Computed values

| Compound | Space group | System | Method | Remark | Result | measured |
|---|---|---|---|---|---|---|
| beta-Si3N4 | P63/m | -3% uniaxial strain along [1-100], other dimensions held | CHGNet 0.3.0 (machine-learned potential) | - | total energy per atom referenced to zero strain 8.974 meV atom⁻¹; uniaxial stress σ (positive in tension) -9.296 GPa | - |
| Mn3CdZn2 | Cmmm | - | MACE-MPA-0 (machine-learned potential) | - | V/N 15.0 Å^3/atom | - |
| Al2NP | P3m1 | uniaxial strain ε = -2.4% along [1-100] | PBE | doubtful: the k-mesh, or the interpolation on it, may be too coarse; without LO-TO splitting | highest phonon wavenumber at q = 0 (without LO–TO splitting) 632 cm-1 | - |
| KHgCl3 | Pm-3m | - | r2SCAN | - | a 5.276 Å; density 3.912 g/cm3; mean nearest-neighbor separation 2.857 Å | - |
| CSi2O6 | C2 | - | LDA | - | directional harmonic mean hole mass ⟨1/mh*⟩⁻¹ 2.736 m₀ | - |
| Fe4CoPtNi4 | Pm | +4.5% biaxial (001) strain at constant perpendicular cell length | EAM (force field) | - | total energy per atom referenced to zero strain 45.96 meV atom⁻¹; average in-plane normal stress (+ tensile, − compressive) 12.52 GPa | - |
| ZrW3TiC5 | R3m | - | PBE | - | average DOS within approximately ±0.2 eV of the Fermi level 0.427 states/eV per atom | - |
| PbCaZr2O6 | Cmmm | - | GW (G0W0@PBE) | - | calculated band gap 3.76 eV | - |
| InGaO3 | R-3 | +2.4% biaxial strain in the (0001) plane | PBEsol | - | perpendicular strain ε⊥ along the (0001) normal -2.042 % | - |
| Hf3ZrO8 | P1 | -0.75% equibiaxial strain in (001) | SCAN | - | CBM effective mass 1.77 m₀ | - |
| SrPbTi2O6 | P4mm | - | PBEsol | doubtful | CBM effective mass 0.63 m₀ | - |
| Al2AsSb | P4/mmm | on the lattice of Al2PSb | PET-MAD-S 1.6 (machine-learned potential) | - | elastic stiffness c44 25.06 GPa; Hill-averaged Poisson ratio 0.309; polycrystalline P-wave velocity 5.225 km s⁻¹; polycrystalline transverse sound velocity 2.748 km s⁻¹; Debye temperature from elastic wave velocities 336.8 K | - |
| NbSnS2Se2 | - | two-dimensional structure | PET-OMat-S (machine-learned potential) | - | enthalpy of formation -0.59 eV per atom | - |
| HfZr2N3 | P-3m1 | - | r2SCAN | - | average DOS within approximately ±0.4 eV of the Fermi level 0.244 states/eV per atom | - |
| Ga4In2N3Sb3 | Cm | - | r2SCAN | - | enthalpy of formation 0.02 eV per atom | - |
| B6N5As | R32 | - | rVV10 | - | CBM effective mass 0.70 m₀ | - |
| TaWMoN3 | R3 | +1.5% equibiaxial strain in (0001) | r2SCAN | - | V/N 10.6 Å^3/atom | - |
| Cs4SnPBr3 | P-6m2 | - | r2SCAN+rVV10 | doubtful | average DOS within approximately ±0.2 eV of the Fermi level 0.187 states/eV per atom | - |
| MgMnTe2 | Cm | - | WC | - | total magnetic moment per atom 0.00 μ_B/atom | - |
| phosgenite-type Pb2CO3Br2 | - | P = 7.5 GPa | r2SCAN | - | V/N 17.7 Å^3/atom | Pb2CO3Br2 (P4/mbm) at ambient pressure: volume = 19.67 Å³/atom (diffraction) |
| Pb3Zn3TeS2Se3 | P31m | - | LDA | - | calculated smallest direct gap 0.952 eV | - |
| WMoN2 | Pmm2 | uniaxial strain ε = -1.5% along [001] | MACE-MPA-0 (machine-learned potential) | - | total energy per atom referenced to zero strain 3.658 meV atom⁻¹; uniaxial stress σ (positive in tension) -8.077 GPa | - |
| BaSr2Nb3O9 | P4/mmm | - | PBEsol | - | a 4.040 Å; lattice constant c 12.12 Å; density 6.175 g/cm3; mean nearest-neighbor separation 2.178 Å; min. Sr–1NN distance 2.815 Å; maximum first-shell Sr–neighbour separation r_max 2.857 Å | - |
| NaPbI3 | Pm-3m | - | GW (G0W0@PBE) | - | calculated band gap 1.89 eV | - |